Computed values

[DFT (PBE)] CsCl-type RuV: density = 9.270 g/cm³, mean distance to the nearest neighbour = 2.605 Å, lattice constant a = 3.008 Å, mean distance from the Ru site to its 8 nearest neighbours = 2.605 Å; vs experimental value: a = 3 Å (diffraction)
[RPBE] Ru2Y2GeSi (Pmn2_1): density of states within about 0.4 eV of the Fermi level = 0.676 states/eV per atom